Computed values

M-YTaO4 in C2/c
functional: HSE06
calculated minimum direct energy gap: 5.914 eV
experiment: band gap 5.0 eV (transmittance)

In3BP3Sb in Amm2
functional: HSE06
calculated minimum direct energy gap: 0.951 eV